Simulation summary

We ran HSE06 on neutral Ba$_\text{i}$ in Ba1 O6 Ru1 Sb1 (P312) (27-atom supercell) and found that its calculated energy of the lowest unoccupied state relative to the highest occupied state is 1.436 eV, its total magnetization of the cell is 7 μB and its highest spin moment of any atom is 2.101 μB.
We ran r2SCAN+SOC on Ba2GaSn6 (Fm-3m) and found that its calculated band gap is 0.0 eV.
We ran r2SCAN on Al3 B6 Co20 (Fm$\bar{3}$m) and found that its electronic density of states near the Fermi level (within about 0.4 eV) is 0.866 states/eV per atom, its near-E$_{F}$ spin polarization is -51.38 % and its highest spin moment of any atom is 1.410 μB. Measurements on it find an ordered moment of 0.6 μB (for Co, thermomagnetic measurement).
When the (11-20) surface of Co3Ag3Cu (R3m) (6.7 Å film) is calculated with r2SCAN, the surface energy per unit area is 1.3 J/m2.
We ran r2SCAN on a (001)-oriented surface of Cr2 Pt8 V1 (Immm) (17.3 Å slab) and found that its net magnetization is 0.6 μ_B/atom.
When a (100)-oriented surface of Ag1 F5 Fr1 (C2/m) (13.3 Å slab) is calculated with HSE06 (remark: doubtful: it includes the strain energy of another functional's geometry), the surface energy per unit area is 0.1 J/m2.
When In1 Sn2 (I4/mmm) is calculated with TM (remark: doubtful), the mean Fermi speed is 11.05 10⁵ m/s.
We ran r2SCAN+rVV10 on the (001) surface of Fe3Pt4Ni2 (C2/m) (7.6 Å film) and found that its net magnetization is 1.5 μ_B/atom.
When the (110) surface of Rb2PtH6 (Fm-3m) (8.9 Å film) is calculated with PET-MAD-S 1.6 (machine-learned potential), the surface energy per unit area is 0.2 J/m2.
We ran PBEsol on Pt2 Sn1 Sr2 (C2/c) and found that its bulk modulus B$_{0}$ is 72 GPa.
When a (110)-oriented surface of Al5 Ni1 (P4/mmm) (5.9 Å slab) is calculated with HLE17 (remark: doubtful), the electronic density of states near the Fermi level (within about 0.2 eV) is 0.443 states/eV per atom.
When Ca2 Cs1 H6 Rb1 (Fm$\bar{3}$m) is calculated with vdW-DF, the isotropic aggregate V$_{P}$ is 4.361 km s⁻¹, the S-wave velocity of the polycrystalline material is 2.751 km s⁻¹ and the elastic-constant Debye temperature T$_{D}$ is 332.4 K.
When a (11$\bar{2}$0)-oriented surface of Ag1 Ba1 Pd1 Zn1 (R3m) (9.0 Å slab) is calculated with MACE-MPA-0 (machine-learned potential), the surface energy per unit area is 0.6 J/m2.
When Al1 Co2 Ga1 Hg2 Rh2 (P$\bar{4}$m2) is calculated with r2SCAN, the net magnetization is 0.4 μ_B/atom.
When the (10-10) surface of LuRe2 (P63/mmc) (9.2 Å film) is calculated with PBEsol, the electronic density of states near the Fermi level (within about 0.2 eV) is 0.650 states/eV per atom.
When Au3 Ga1 Sn1 (P2$_{1}$/m) is calculated with PBEsol, the mean atomic volume is 20 Å³ per atom.